First-principles data

formula  space group  system  theory  remark  result  experimental value
iridium silicide (Ir₂Si₃)  P-3m1  -  PW91  -  density of states N(E) averaged over approximately EF ± 0.2 eV 0.236 states/eV per atom  -
Fe-Ag-Ni compound Fe₆AgNi  P-6m2  -  EAM (force field)  -  B0 112 GPa  -
ordered Ta₀.₅Nb₀.₅Al₃  C2/m  +3.6% (001) biaxial strain  PET-MAD-S 1.6 (machine-learned potential)  -  energy relative to the unstrained structure 31.21 meV per atom; avg. in-plane stress (+ = tension) 8.327 GPa  -
cesium lead zinc bromide (Cs₂PbZnBr₆)  I4/m  -  PET-OMat-S+D3(BJ) (machine-learned potential)  -  B0 25 GPa  -
ZrMoN2  P-6m2  -  PBEsol  -  density of states N(E) averaged over approximately EF ± 0.2 eV 0.407 states/eV per atom; mean Fermi speed 4.615 10⁵ m/s  -
tungsten molybdenum rhenium sulfide (WMoReS₆)  -  two-dimensional (2D) nanosheet  r2SCAN  -  density of states N(E) averaged over approximately EF ± 0.2 eV 0.427 states/eV per atom  -
B2 TiAu  Pm-3m  -  LDA  -  density of states N(E) averaged over approximately EF ± 0.2 eV 1.861 states/eV per atom; mean Fermi speed 2.489 10⁵ m/s; highest spin magnetic moment among all atomic sites 0.000 Bohr magnetons  TiAu (orthorhombic Pmma): ordered moment 0.15 μB (for Ti, neutron diffraction)
ordered Si₀.₅Ge₀.₅  Cm  -  PBEsol  -  hole effective mass mh* harmonically averaged over directions 0.133 m0  -
La₂PN  P4/mmm  in the Y₂PN lattice  PBE  -  B0 172 GPa  -
niobium aluminum carbide (Nb₃AlC₂)  P6₃/mmc  -  PBEsol  -  formation enthalpy -0.64 eV atom⁻¹  -
Ta-Co compound Ta₂Co  I4/mcm  -  SevenNet-l3i5 (machine-learned potential)  -  volume per atom 15.6 A^3/atom  volume 15.49 Å³/atom (diffraction)
HgSO₄  F-43m  -  r2SCAN  -  formation enthalpy -0.93 eV atom⁻¹  HgSO4 (Pmn21): formation enthalpy -707.4 kJ/mol (powder, standard thermochemical table)
ordered Sn₀.₃₇₅Si₀.₁₂₅Ge₀.₅  P3m1  -1.2% (11-20) biaxial strain  optB88-vdW  -  volume per atom 27.9 A^3/atom  -
zinc-blende AlP  F-43m  -1% (110) biaxial strain  GFN1-xTB (tight binding)  -  energy relative to the unstrained structure 1.918 meV per atom; avg. in-plane stress (+ = tension) -1.454 GPa  -
33R-SiC  R3m  -1.5% uniaxial strain along [11-20]  r2SCAN  -  volume per atom 10.2 A^3/atom  unstrained SiC (P3m1): volume 10.33 Å³/atom (diffraction)
wurtzite AlN  P63mc  at 10 GPa  PBE  without LO-TO splitting  highest-frequency Γ mode without LO–TO splitting 746 cm^-1  AlN (F-43m): highest zone-centre phonon 646 cm⁻¹ (film, infrared spectroscopic ellipsometry)
ordered Hf₀.₆Zr₀.₄N  R-3m  -1.5% strain applied along the [010] axis  PBE  -  mean transverse strain ε_trans 0.405 %  -
AlB₅N₆  R32  +1% (0001) biaxial strain  MACE-MPA-0+D3(BJ) (machine-learned potential)  -  volume per atom 9.5 A^3/atom  -
TiPt2Pd  P4mm  -  SCAN  doubtful: it includes the strain energy of another functional's geometry  formation enthalpy -0.58 eV atom⁻¹  -
Cs2NaAlCl6  Fm-3m  -2% biaxial strain in the (001) plane  SevenNet-l3i5 (machine-learned potential)  -  energy relative to the unstrained structure 2.701 meV per atom; avg. in-plane stress (+ = tension) -0.791 GPa  -
copper aluminum telluride (CuAlTe₂)  Amm2  -  PBE+D3(BJ)  -  calculated energy gap 0.00 eV  CuAlTe2 (I-42d): band gap 2.06 eV
ordered Ba₀.₅Sr₀.₅ZrO₃  Imm2  +2.4% strain applied along the [001] axis  rigid-ion Morse (force field)  -  energy relative to the unstrained structure 5.810 meV per atom; applied uniaxial stress (σ > 0 for tension) 5.360 GPa  -
Na6PBi  P-6m2  -  PET-MAD-S 1.6 (machine-learned potential)  -  B0 21 GPa  -
spinel ZnIn₂O₄  Fd-3m  -1% (001) biaxial strain  HSE06@PBE  -  calculated energy gap 2.67 eV  -